Simulation summary

compound; space group; case; measured; functional; result
Rb; Im-3m; -; C11 = 2.96 GPa (bcc), C12 = 2.5 GPa (bcc, 298 K), C44 = 1.7 GPa (bcc, 298 K); DFT (PBE); "D(E) averaged from about 0.4 eV below to about 0.4 eV above EF 0.913 states/eV per atom; C11 3.00 GPa; C12 2.72 GPa; C44 1.76 GPa"
TiSiO4; I-4m2; uniaxially strained by -1.2% along [110]; -; DFT (PBEsol); "E(ε) − E(0) 1.130 meV per atom; uniaxial stress σ (positive in tension) -2.814 GPa"
GaAlP2; P-4m2; biaxially strained by +3.6% in the (110) plane; -; DFT (LDA); cell volume per atom 20.6 Å³/atom
α-Al; -; biaxially strained by +0.8% in the (111) plane; unstrained Al (Fm-3m): plasma energy = 14.8 eV, plasma energy = 15 eV, plasma energy = 14.76 eV (Drude fit to measurements, epsilon infinity taken as 1), product of resistivity and mean free path = 7.6 10⁻¹⁶ Ω m² (single crystal, by Fuchs' model, residual resistivity against thickness); DFT (PBEsol); "D(E) averaged from about 0.2 eV below to about 0.2 eV above EF 0.393 states/eV per atom; average Fermi velocity 14.87 10⁵ m/s; unscreened plasma energy averaged over polarisation directions 12.47 eV; ωp (basal plane) 12.52 eV; c-axis Drude plasma frequency 12.37 eV; directionally averaged resistivity–mean free path product 4.981 10⁻¹⁶ Ω m²"
CsAu; Pm-3m; -1% biaxial strain in the (001) plane; -; DFT (PBEsol); bulk modulus 16 GPa
LiBaF3; Pm-3m; uniaxially strained by +1% along [001]; unstrained LiBaF3 (Pm-3m): band gap = 9.8 eV; DFT (LDA); theoretical band-gap energy 6.56 eV
delafossite CuGaO2; R-3m; uniaxially strained by +3.6% along [0001]; -; DFT (PBEsol); "E(ε) − E(0) 17.82 meV per atom; uniaxial stress σ (positive in tension) 14.69 GPa"
CaSnN2; R-3m; -; -; DFT (r2SCAN); electron effective mass 0.27 m_0
YBi2O4Cl; P4/mmm; -; -; DFT (PBE); E_f -2.06 eV/atom
sphalerite (ZnS); -; biaxially strained by +0.8% in the (001) plane; "unstrained ZnS (F-43m): Poisson's ratio = 0.28 (Cleartran grade); unstrained ZnS (sphalerite, F-43m): shear modulus = 31.5 GPa (298 K); unstrained ZnS (zinc blende, F-43m): Young's modulus = 74.5 GPa; unstrained ZnS (zincblende, F-43m): hole mass = 0.59 m_e (300 K)"; DFT (PBEsol); "hole effective mass (harmonic mean over directions) 0.352 m_0; isotropic shear modulus μ (Hill approximation) 34.53 GPa; VRH Young's modulus 90.25 GPa; E(ε) − E(0) 0.427 meV per atom; Hill-averaged Poisson ratio 0.307"
CaCN2; R-3m; -; -; DFT (LDA); theoretical minimum direct band gap 4.125 eV
hcp Mg; P63/mmc; biaxially strained by +1.5% in the (0001) plane; -; DFT (PBEsol); "in-plane ρ0 × λ (⊥ c) 9.679 10⁻¹⁶ Ω m²; product of resistivity and electron mean free path along the c direction 9.155 10⁻¹⁶ Ω m²; mean in-plane normal stress in the tension-positive convention 1.161 GPa"